TaW<sub>3</sub>Se<sub>5</sub>Te<sub>3</sub> in P3m1 was studied in rVV10, where its calculated band-gap energy equals 0.0 eV.

Within HSE12s, In5GaP4Sb2 in Cm is found to have a calculated band-gap energy of 0.5 eV.

Within optB88-vdW, PdAg in P21/m (on the lattice of AuAg) is found to have a calculated band-gap energy of 0.0 eV.

SrK<sub>6</sub>F<sub>8</sub> in R-3 was studied in HSEsol, where its calculated band-gap energy equals 7.4 eV.

Sr<sub>2</sub>Sc<sub>2</sub>O<sub>5</sub> in P4/mmm (-1.5% biaxial strain in the (100) plane) was studied in DD-r2SCANH, where its calculated band-gap energy equals 4.6 eV.

CaSc<sub>2</sub>O<sub>4</sub> in Pnma was studied in EV93, where its calculated band-gap energy equals 3.7 eV.

Within DFT-HSE06, PbCdF<sub>4</sub> in P4/mmm is found to have a calculated band-gap energy of 4.5 eV.

ZnAl<sub>2</sub>GeO<sub>6</sub> in P-3m1 was studied in HSE06+D3(BJ), where its calculated band-gap energy equals 0.2 eV.

Ba<sub>2</sub>Sc<sub>2</sub>O<sub>5</sub> in P4/mmm (at 9 GPa) was studied in DFT-HSE06 (remark: doubtful: two programs disagree under PBEsol), where its calculated band-gap energy equals 3.1 eV.

Within GLLB-SC, Sn2TiO4 in P42/mbc (+3% uniaxial strain along [110]) is found to have a calculated band-gap energy of 2.0 eV. In experiments on Sn2TiO4 (P42/mbc), the optical gap is 1.5 eV (roughly, the onset of the photovoltage, at an unstated temperature, by surface photovoltage spectroscopy, on a powder).

Within DFT-PBEsol, KLuO<sub>2</sub> in P6<sub>3</sub>/mmc is found to have a calculated band-gap energy of 3.7 eV.

GeSi<sub>4</sub>C<sub>2</sub> in R3m (+0.5% biaxial strain in the (0001) plane) was studied in DFT-r2SCAN, where its calculated band-gap energy equals 0.0 eV.